DFT results

## SnCu2BaS2Se2 in C2
vdW-DF3-opt1 results
remark: doubtful: it includes the strain energy of another functional's geometry
ΔHf: -0.78 eV atom⁻¹

## Cu4Zr6TiSc in I4mm, -1.2% biaxial strain in the (001) plane
HSE06 results
calculated band gap: 0.00 eV

## LiCd2GaS4 in I-42m
AM05 results
ΔHf: -0.78 eV atom⁻¹

## Zn4SrBa in P6/mmm
r²SCAN results
calculated band gap: 0.00 eV

## TiMoSe4 in P-6m2
PBEsol results
calculated band gap: 0.00 eV

## Si5C2Ge2Sn in R3m
PET-MAD-S 1.6 (machine-learned potential) results
atomic volume: 17.3 Å3/atom

## LuLiC2O6 in R-3, +1.6% uniaxial strain along [0001]
r2SCAN+D4 results
remark: without LO-TO splitting
top zone-centre optical mode: 1448 cm⁻¹

## CdSn4STe4 in R3m
PET-OMat-S (machine-learned potential) results
ΔHf: -0.31 eV atom⁻¹

## ZnPb2SSe2 in P-3m1, on the lattice of Pb2SnSSe2
HSE06 results
calculated band gap: 0.89 eV

## AlPdLi2 in F-43m
LDA results
average DOS within approximately ±0.2 eV of the Fermi level: 0.361 states/eV per atom
mean Fermi speed: 8.511 10⁵ m/s

## KLiO in R3m
r²SCAN results
calculated band gap: 2.36 eV

## Ir4Ni in R-3m, -1% biaxial strain in the (0001) plane
PBEsol results
remark: without LO-TO splitting
top zone-centre optical mode: 265 cm⁻¹

## RbGaGeBrCl5 in P1
PBEsol results
atomic volume: 30.3 Å3/atom

## Al3Mo3NbTa2Ti3 in Cmm2
PBEsol results
average DOS within approximately ±0.4 eV of the Fermi level: 0.562 states/eV per atom
arithmetic mean of the Voigt and Reuss shear moduli: 78.93 GPa
modulus of elasticity (Hill average): 204.7 GPa
highest phonon frequency at q = 0 for the cell used in the calculation: 328.5 cm⁻¹
E_mix (ref. TiNbMoAl and TiTaMoAl, both P4mm): 0.237 meV/atom
Hill-averaged Poisson ratio: 0.296

## Rh2Y2Sb in Immm
LDA results
average DOS within approximately ±0.2 eV of the Fermi level: 0.468 states/eV per atom

## GaZn2PN4 in I-4, +1% biaxial strain in the (001) plane
LDA results
energy difference ΔE with respect to the unstrained lattice: 1.729 meV/atom
mean in-plane normal stress in the tension-positive convention: 2.615 GPa

## AlIn2N3 in I-4m2
PET-OMat-S (machine-learned potential) results
atomic volume: 14.1 Å3/atom

## Au3Mg2Ca in P4/mmm
HSE06 results
atomic volume: 19.7 Å3/atom

## Bi2H2ClI3 in P3m1
HSE06+D3 results
calculated band gap: 1.51 eV

## Al2SiS in I-42d, -1% uniaxial strain along [100]
r²SCAN results
c: 11.28 angstrom
ρ_calc: 2.202 g/cc
average nearest-neighbor distance: 2.404 angstrom
smallest first-neighbour distance of sulfur: 2.415 angstrom
longest S–neighbour distance in the first coordination sphere: 2.420 angstrom
mean transverse strain ε_trans: 0.353 %

## CsK2Ag3Sb2 in R-3m, on the lattice of RbK2Ag3Sb2
PBEsol results
min. optical phonon freq. at Γ (imag. as negative): 51.52 cm⁻¹

## Ca3Zn2Ga in P4/mmm, +0.5% biaxial strain in the (100) plane
r²SCAN results
atomic volume: 24.5 Å3/atom

## InRbSe in Cmcm, +1% uniaxial strain along [010]
optB88-vdW results
calculated band gap: 0.00 eV

## InKRb2Br4 in P2/m, +2% uniaxial strain along [001]
PBEsol results
energy difference ΔE with respect to the unstrained lattice: 0.612 meV/atom
uniaxial stress (+ tensile, − compressive): 0.268 GPa

## HfSeTe in P3m1, +3.6% uniaxial strain along [11-20], other dimensions held
optB88-vdW results
average DOS within approximately ±0.2 eV of the Fermi level: 0.179 states/eV per atom

## W2TiMoTe8 in Pmm2
r2SCAN+rVV10 results
atomic volume: 26.1 Å3/atom

## Cu2SO in Fmmm
MACE-MPA-0 (machine-learned potential) results
atomic volume: 14.0 Å3/atom

## CdPbBaO2Cl2 in Cm, on the lattice of SrPbCdO2Cl2
r²SCAN results
remark: without LO-TO splitting
top zone-centre optical mode: 538 cm⁻¹

## Sn2PtCdO6 in Cmmm
r²SCAN results
remark: without LO-TO splitting
top zone-centre optical mode: 727 cm⁻¹

## Cd5S2Se2Te in R3m
AK13 results
hole eff. mass (directional harmonic avg.): 0.494 m_e

## orthorhombic ScLaO3 in Pnma, -0.8% biaxial strain in the (001) plane
PBEsol results
atomic volume: 12.9 Å3/atom
measured: unstrained ScLaO3 (Pnma): volume 13.31 Å³/atom (diffraction)

## GaInN2 in R3m, -1% biaxial strain in the (0001) plane
r2SCAN0 results
calculated min. direct gap: 2.193 eV
measured: In0.5Ga0.5N (alloy, wurtzite, P63mc): band gap 1.75 eV (film, 295 K, optical absorption)